DFT results

| crystal | space group | case | functional | remark | result | measured |
|---|---|---|---|---|---|---|
| alpha-MgCl2 | - | +3% isotropic strain within the (0001) plane | PBE+D3(BJ) | - | static dielectric constant κ 6 | - |
| InSe | - | two-dimensional crystal, in-plane εxx = εyy = +1% | PET-MAD-S 1.6 (machine-learned potential) | - | E(ε) − E(0) 1.479 meV/atom; avg. in-plane σ2D (tension > 0) 0.661 N/m | - |
| Mo | Im-3m, cubic | under 3 GPa | r²SCAN | - | DOS near EF (about ±0.2 eV) 0.561 states/eV per atom; average Fermi velocity 8.474 10⁵ m/s; melting temperature Tm 2920 K | Mo (cubic, Im-3m) at ambient pressure: melting point = 2617 °C |
| Ta2LiKO6 | R3, rhombohedral | under 3 GPa | PBE | - | volume 12 Å³ per atom | - |
| Sn2Na | I4/mmm, tetragonal | - | PW91 | without LO-TO splitting | highest phonon wavenumber at q = 0 (without LO–TO splitting) 170 1/cm | - |
| Zr4WSi5 | R-3m | - | PET-MAD-S 1.6 (machine-learned potential) | without LO-TO splitting | highest phonon wavenumber at q = 0 (without LO–TO splitting) 383 1/cm | - |
| CoFe3B4 | Pm, monoclinic | - | PBE | - | DOS near EF (about ±0.2 eV) 0.695 states/eV per atom; spin polarisation in the vicinity of the Fermi level -71.69 %; highest spin moment of any atom 1.295 μB | - |
| Mo3WSe8 | P-6m2, hexagonal | +1.5% isotropic strain within the (0001) plane | PBE0@PBE | - | calculated VBM–CBM gap 1.9 eV | - |
| Sb2GaP3 | P-6m2 | - | MACE-MPA-0 (machine-learned potential) | - | formation energy per atom 0.2 eV per atom | - |
| V2WNbO8 | P2/m, monoclinic | +2% [100] uniaxial strain, lateral dimensions fixed | PBE | - | DOS near EF (about ±0.4 eV) 0.490 states/eV per atom; spin polarisation in the vicinity of the Fermi level 70.04 %; highest spin moment of any atom 1.664 μB; E(ε) − E(0) 3.580 meV/atom; uniaxial stress σ (positive in tension) 5.719 GPa | - |
| WMoS2Te2 | P3m1 | - | HSE06 | - | calculated VBM–CBM gap 0.6 eV | - |
| AlF3 | Pm-3m | - | PBE+D3(BJ) | - | static dielectric constant κ 5 | AlF3 (R-3c): static permittivity = 6 |
| VTaO4 | Cmmm, orthorhombic | keeping the TaNbO4 lattice | PBE | - | magnetic moment 0.3 μ_B/atom | - |
| Ge3SiO8 | P2/m, monoclinic | +2.4% biaxial strain in (010), no Poisson relaxation | HSE06@PBE | - | calculated Eg^dir 3.473 eV | - |
| AlSr2SbO6 | Fm-3m, cubic | under 15 GPa | PBE+D3 | - | calculated VBM–CBM gap 2.5 eV | - |
| Mn2ScLuO6 | P-3m1, trigonal | - | LAK | doubtful: it includes the strain energy of another functional's geometry | formation energy per atom -3.1 eV per atom | - |
| 1T-SnSe2 | P-3m1, trigonal | - | PBE+D3 | - | calculated VBM–CBM gap 0.4 eV | band gap = 1.23 eV (piezoreflectance and absorption) |
| Ba2SrTi3O9 | Pmm2 | -0.5% uniaxial strain along [100] | r²SCAN | - | maximum first-shell bond length around barium 2.907 angstrom; mean transverse strain ε_trans 0.175 % | - |
| Zr2Se3S | - | two-dimensional crystal | LDA | - | calculated VBM–CBM gap 0.3 eV | - |
| GeSn4S5 | I4/mmm, tetragonal | - | PBE | - | formation energy per atom -0.4 eV per atom | - |
| Mn2AsBr | P3m1 | - | revPBE | - | magnetic moment 0.0 μ_B/atom | - |
| FeCr2AuO4 | C2/m, monoclinic | - | PBE | - | a-axis lattice constant 12.13 angstrom; b 3.008 angstrom; c-axis length 5.186 angstrom; crystallographic density Dx 7.457 g/cm^3; average nearest-neighbor distance ⟨dNN⟩ 1.975 angstrom; angle β between the conventional lattice vectors a and c 98.16 ° | - |
| YScAl2N4 | P2/m | -1.5% biaxial strain in the (001) plane | SevenNet-0 (machine-learned potential) | - | volume 11 Å³ per atom | - |
| GeSi2N4 | R3m, rhombohedral | +3% uniaxial strain parallel to [0001] | GFN1-xTB (tight binding) | - | E(ε) − E(0) 10.14 meV/atom; uniaxial stress σ (positive in tension) 11.25 GPa | - |
| AlBAs2 | R3m, rhombohedral | +2.4% uniaxial strain parallel to [1-100] | PBE | - | a-axis lattice constant 3.782 angstrom; c-axis length 18.67 angstrom; crystallographic density Dx 4.101 g/cm^3; average nearest-neighbor distance ⟨dNN⟩ 2.202 angstrom; minimum first-shell distance around As 2.088 angstrom; maximum first-shell bond length around arsenic 2.486 angstrom | - |
| Na2PtO2 | Immm | +1.2% biaxial strain in the (001) plane | PBE | - | E(ε) − E(0) 1.869 meV/atom; average in-plane normal stress (+ tensile, − compressive) 1.944 GPa | - |
| ZnIn2Te4 | I-4 | +0.8% biaxial strain in the (001) plane | PET-MAD-S 1.6 (machine-learned potential) | - | E(ε) − E(0) 0.569 meV/atom; average in-plane normal stress (+ tensile, − compressive) 0.329 GPa | - |
| xenotime-type GdAsO4 | - | - | PBE+U | - | magnetic moment 1.2 μ_B/atom | - |
| ReNbS2Te2 | - | sheet, +3.6% biaxial strain in its plane | r²SCAN | doubtful | CBM depth below vacuum 4.0 eV | - |
| Al3InP4 | P-43m | +1% biaxial strain in the (001) plane | GFN1-xTB (tight binding) | - | lowest zone-centre optic mode frequency (negative when imaginary) 80.19 1/cm | - |
| PbBaF4 | R-3m, rhombohedral | - | r²SCAN | - | formation energy per atom -3.4 eV per atom | - |
| PtSn2ZrSe8 | C2/m, monoclinic | - | PBEsol | - | formation energy per atom -0.6 eV per atom | - |